First-principles data

compound; space group; case; measured; method; calculated bandgap [eV]
Ga₂Te₄S; C2/m, No. 12; -; -; HSE06+D3(BJ); 0.52
KInO₂; P3̄m1, No. 164; -; -; SCAN0; 4.78
Ru₂Pt; P6̄m2, No. 187; -; -; HSE; 0.00
VAu; P4/mmm, No. 123; on the lattice of VPt; -; HSE12s; 0.00
YCuSe₂; C2/m, No. 12; -; -; SCAN0; 2.86
SnZrI6; R-3; -; -; HSE; 1.72
rhombohedral tungsten disulphide; -; -; optical gap = 2.07 eV (3R); rVV10; 0.96
BeZn₄Se₃Te₂; Imm2, No. 44; -1% uniaxial strain along [010]; -; GGA-PBEsol; 1.24
GaAl₂N₃; Imm2, No. 44; on the lattice of ScAl2N3; GaAl2N3 (alloy, P63mc): band gap = 4.87 eV (film, optical transmittance and reflectance); HSEsol; 3.96
InGa₂Sb₃; C222₁, No. 20; -; -; mTASK; 0.44
Cu3Au-type Pt₃In; -; +2.4% uniaxial strain along [001]; unstrained Pt3In (Cu3Au type, Pm-3m): band gap = 0 eV (a metal, no gap); r2SCAN+SOC; 0.00
Ba₂LuO₃Cl; P4/nmm, No. 129; -; -; OFR2; 3.16
Sr₂PdH₄; I4/mmm, No. 139; -; -; LMBJ; 1.15
LaTeBr; P4/nmm, No. 129; -; -; HSE; 1.18
ordered Sc₀.₅In₀.₂₅Ga₀.₂₅N; C2/m, No. 12; -; -; HSE; 2.93
Ti₂SnPtS₈; P3m1, No. 156; -; -; r2SCAN0; 1.75